According to SevenNet-0+D3(BJ) (machine-learned potential), C₁₈H₈O₄ (space group P2₁/c) has a volume of 9.6 Å³/atom. According to PET-OMat-S (machine-learned potential), Pb₅STe₄ (space group R-3m) (+2.25% biaxial strain in the (11-20) plane) has a volume of 34.5 Å³/atom. At the r2SCAN+D3(BJ) level, C₃₈H₂₂ (space group P2₁/c) (at 1 GPa) shows a volume of 9.5 Å³/atom. In the lab, C38H22 (P21/c) at ambient pressure shows a volume of 10.64 Å³/atom (173 K, diffraction). According to rev-vdW-DF2, TeCl₄ (space group I4₁/amd) has a volume of 29.3 Å³/atom. Measurements on TeCl4 (C2/c) find a volume of 29.59 Å³/atom (173 K, diffraction).